{"compound": "YInTeSe", "space_group": "No. 160", "system": "(11-20) slab, 6.3 Å film", "method": "DFT-PBEsol", "mean distance to the nearest neighbour [Å]": 2.834, "distance between the film's outermost nuclei [Å]": 5.206, "shortest distance between two atoms [Å]": 2.725}
{"compound": "tin silicide (SnSi2)", "space_group": "No. 12", "method": "DFT-PBEsol", "density of states within about 0.4 eV of the Fermi level [states/eV per atom]": 0.156}
{"compound": "2H-lanthanum dibromide", "space_group": "No. 194", "system": "nanosheet, 1 layer", "method": "r2SCAN+D3(BJ)", "density of states within about 0.2 eV of the Fermi level [states/eV per atom]": 1.464}
{"compound": "Td-tungsten ditelluride", "system": "nanosheet, 1 layer", "method": "r2SCAN+rVV10", "remark": "doubtful", "work function [eV]": 4.48, "expt.": "WTe2 (Pmn21): work function = 4.9 eV ((001) face, laser ARPES)"}